DFT-r2SCAN predicts that Zr$_{3}$MgC$_{2}$ (P6$_{3}$/mmc) has a net magnetic moment of 0.0 μB/atom. r²SCAN+rVV10 predicts that β-InSe (P6$_{3}$/mmc) has a net magnetic moment of 0.0 μB/atom. r²SCAN+U predicts that NiZnTe$_{3}$O$_{8}$ (C2) has a net magnetic moment of 0.0 μB/atom. DFT-r2SCAN predicts that Ni$_{4}$Fe$_{5}$ (I4/mmm) has a net magnetic moment of 1.9 μB/atom. PBE0 predicts that PbLiKF$_{6}$ (P$\bar{3}$1c) has a net magnetic moment of 0.0 μB/atom. r²SCAN+rVV10 gives 1T-TaTe$_{2}$ (P$\bar{3}$m1) a net magnetic moment of 0.0 μB/atom. DFT-r2SCAN predicts that Zr16AlSi7 (I422) has a net magnetic moment of 0.0 μB/atom. r²SCAN+U predicts that CoCu$_{7}$Lu$_{24}$O$_{48}$ (P$\bar{1}$) (remark: the magnetic order is undecided) has a net magnetic moment of 0.0 μB/atom. DFT-r2SCAN predicts that LaIr2Al9 (I41/amd) has a net magnetic moment of 0.0 μB/atom. DFT-r2SCAN predicts that AlI$_{3}$Cl$_{6}$ (P$\bar{1}$) has a net magnetic moment of 0.0 μB/atom. DFT-r2SCAN gives MgSnO3 (R32) a net magnetic moment of 0.0 μB/atom. DFT-r2SCAN predicts that Pd$_{3}$K$_{3}$P$_{2}$ (R$\bar{3}$m) has a net magnetic moment of 0.0 μB/atom. DFT-r2SCAN predicts that Bi$_{2}$W$_{3}$O$_{16}$Te$_{2}$ (C2/c) has a net magnetic moment of 0.0 μB/atom. r²SCAN+rVV10 gives La$_{2}$SI$_{2}$ (R$\bar{3}$m) a net magnetic moment of 0.0 μB/atom. DFT-PBEsol gives SnPa$_{15}$N$_{16}$ (Im$\bar{3}$m) a net magnetic moment of 0.0 μB/atom. DFT-HSE06 gives AlZnAsS (R3m) a net magnetic moment of 0.0 μB/atom. DFT-r2SCAN predicts that Ni$_{2}$ScSb$_{2}$ (P4/nmm) has a net magnetic moment of 0.0 μB/atom. DFT-r2SCAN predicts that Hf2Co3Ni4 (Fmmm) (remark: the magnetic order is undecided) has a net magnetic moment of 0.0 μB/atom. DFT-r2SCAN predicts that PdNi$_{3}$ (I4/mmm) has a net magnetic moment of 0.7 μB/atom. In the lab, Ni0.75Pd0.25 (alloy, Fm-3m) shows a saturation moment per atom of 0.59 μB. DFT-r2SCAN predicts that InZr$_{2}$Sc (P4/mmm) has a net magnetic moment of 0.0 μB/atom. r²SCANh gives WCrSr$_{2}$O$_{6}$ (C2/m) (remark: the magnetic order is undecided) a net magnetic moment of 0.2 μB/atom. DFT-r2SCAN gives Ru$_{3}$NpY$_{2}$ (P6$_{3}$/mmc) a net magnetic moment of 0.0 μB/atom. DFT-r2SCAN predicts that Ru$_{3}$Ni$_{3}$Ce$_{2}$B$_{4}$ (P6/mmm) has a net magnetic moment of 0.1 μB/atom. r²SCAN+rVV10 predicts that Sc5Cu4Ag (P4/mmm) has a net magnetic moment of 0.0 μB/atom. DFT-r2SCAN predicts that SnPdDy (Pnma) (remark: 4f moments left out) has a net magnetic moment of 0.0 μB/atom. DFT-r2SCAN predicts that Ir2Pd (P-3m1) has a net magnetic moment of 0.0 μB/atom. DFT-r2SCAN predicts that Ru$_{3}$SnBa$_{4}$O$_{12}$ (R$\bar{3}$m) (remark: the magnetic order is undecided) has a net magnetic moment of 0.0 μB/atom. r²SCAN+U gives V$_{16}$Zn$_{15}$CaO$_{48}$ (P1) (remark: the magnetic order is undecided) a net magnetic moment of 0.2 μB/atom. r²SCAN+rVV10 predicts that rocksalt CeP (remark: the magnetic order is undecided) has a net magnetic moment of 0.4 μB/atom. r²SCAN+rVV10 predicts that Sn$_{2}$Ca$_{4}$O (I4$_{1}$/amd) has a net magnetic moment of 0.0 μB/atom. r²SCAN+rVV10 gives PtSe (R$\bar{3}$m) a net magnetic moment of 0.0 μB/atom. r²SCAN+rVV10 gives Hg$_{2}$Tl$_{5}$I$_{4}$Br$_{5}$ (I4/mcm) a net magnetic moment of 0.0 μB/atom.